{"formula": "Mo3 Ni1 Si4", "sg": "R3, No. 146", "case": "(01-12) surface, spin polarisation off", "xc": "r2SCAN meta-GGA", "E_surf [J/m2]": 2.1}
{"formula": "B1 La3 Sb1", "sg": "Pm-3m, No. 221", "xc": "r2SCAN meta-GGA", "shear modulus [GPa]": 29, "Young's modulus E [GPa]": 72}
{"formula": "La5Bi3", "sg": "P63/mcm", "case": "(10-12) surface", "xc": "r2SCAN+rVV10", "E_surf [J/m2]": 0.9}
{"formula": "Al1 Cu1 Ge1 N4 Sn1", "sg": "I-4, No. 82", "xc": "HSE06 hybrid DFT", "calculated bandgap [eV]": 1.4}
{"formula": "Al2 Fe1 Ni1", "sg": "Fm-3m, No. 225", "case": "neutral iron monovacancy (V_Fe)", "xc": "r2SCAN with the RPA's correction", "formation energy of a neutral Fe vacancy including the random phase approximation correction [eV]": -0.24}
{"formula": "As8 Mg3 Sn3 Tl2", "sg": "P-42m, No. 111", "xc": "r2SCAN+rVV10", "average volume per atom [Å³ per atom]": 28}
{"formula": "C1 Hf1 Nb1", "sg": "P3m1, No. 156", "case": "neutral carbon monovacancy (V_C), C-rich", "xc": "r2SCAN meta-GGA", "energy of formation [eV]": 2.5}
{"formula": "Sc1 Se2 Tl1", "sg": "R-3m, No. 166", "xc": "r2SCAN+rVV10", "ΔEf [eV/atom]": -1.5}
{"formula": "AgAu2NbTe4", "sg": "P-42m", "case": "(001) surface", "xc": "r2SCAN+rVV10", "remark": "may be polar", "E_surf [J/m2]": 0.5}
{"formula": "Pb3Th2Zr4N4", "sg": "P63/mmc", "case": "no spin", "xc": "r2SCAN meta-GGA", "density ρ [g/cm3]": 10.22, "cohesive energy Ec [eV/atom]": 5.96, "D(EF) [per eV per atom]": 0.513}
{"formula": "Al12 Co1 Ir2 La12 Ni9", "sg": "Pm, No. 6", "xc": "r2SCAN+rVV10", "density ρ [g/cm3]": 6.54, "decomposition energy ΔEd (compound minus competing phases) [meV atom⁻¹]": 24, "cohesive energy Ec [eV/atom]": 5.00, "D(EF) [per eV per atom]": 0.41}
{"formula": "Al4 Ba1 Ni1 Si2", "sg": "R-3m, No. 166", "case": "(0001) surface, spin polarisation off", "xc": "r2SCAN meta-GGA", "E_vac − EF [eV]": 1.8}
{"formula": "MnPt4", "sg": "C2/m", "xc": "r2SCAN meta-GGA", "maximum magnetic moment on an individual atom [μ_B]": 4.21, "magnetization [T]": 0.36, "abs((N_↑ − N_↓)/(N_↑ + N_↓)) at EF [%]": 11, "ferromagnetic stabilization energy relative to the lowest competing magnetic order [meV per magnetic atom]": -23}
{"formula": "NaTl11Pa4F32", "sg": "Amm2", "xc": "PBE0", "calculated bandgap [eV]": 5.3}
{"formula": "Al3 B20 Hf7", "sg": "P-6m2, No. 187", "xc": "r2SCAN meta-GGA", "magnetic moment [μB/atom]": 0.0}
{"formula": "Be3 Ge1 N5 P1", "sg": "P-4, No. 81", "case": "(310) surface", "xc": "r2SCAN meta-GGA", "remark": "may be polar", "E_surf [J/m2]": 2.7}
{"formula": "ordered HgSn₀.₅Ge₀.₅As₂", "sg": "I-4, No. 82", "case": "(100) surface", "xc": "r2SCAN meta-GGA", "remark": "on (100), next to Ge and Hg", "DFT-r2SCAN reaction barrier for H₂ dissociation starting from the free molecule and clean surface [eV]": 0.55, "H₂ dissociation TS energy (r2SCAN) [eV]": 0.55}
{"formula": "Mn1 P1 V1", "sg": "P4/nmm, No. 129", "case": "(111) surface", "xc": "r2SCAN+rVV10", "E_vac − EF [eV]": 4.6}
{"formula": "ordered Ba₀.₂Ca₀.₈Te", "sg": "C2/m, No. 12", "xc": "r2SCAN+rVV10", "shear modulus [GPa]": 24, "Young's modulus E [GPa]": 61}
{"formula": "Ca6 O8 Zr1", "sg": "Fm-3m, No. 225", "case": "(211) surface", "xc": "RPBE", "remark": "on (211), C next to Ca, H to O", "Ea(CH₄(g) dissociative adsorption, RPBE) [eV]": 0.40, "DFT-RPBE CH₄ dissociation barrier relative to the adsorbed molecule [eV]": 0.53, "CH₄ dissociation TS energy (RPBE) [eV]": 0.40, "RPBE dissociative adsorption energy of CH₄ (adjacent fragments) [eV]": 0.07}
{"formula": "Cu3Be2B3Te8", "sg": "Pc", "xc": "a fit to the RPA's screening (on r2SCAN's bands)", "inverse range of the dielectric screening [Å⁻¹]": 1.24}
{"formula": "Cs1 Fe1 O2", "sg": "P2₁3, No. 198", "xc": "GGA-PBEsol", "maximum magnetic moment on an individual atom [μ_B]": 3.05, "magnetization [T]": 0.00, "ferromagnetic stabilization energy relative to the lowest competing magnetic order [meV per magnetic atom]": -805, "measured": "Cs1 Fe1 O2 (Pbca): ordered moment = 3.9 μB (for Fe, neutron powder diffraction)"}
{"formula": "Al1 Au1 Sr1", "sg": "P-6m2, No. 187", "case": "(11-20) surface", "xc": "r2SCAN meta-GGA", "E_vac − EF [eV]": 3.1}
{"formula": "Ba3 Ge2 H2 O6", "sg": "R-3m, No. 166", "xc": "r2SCAN+rVV10", "shear modulus [GPa]": 32, "Young's modulus E [GPa]": 84}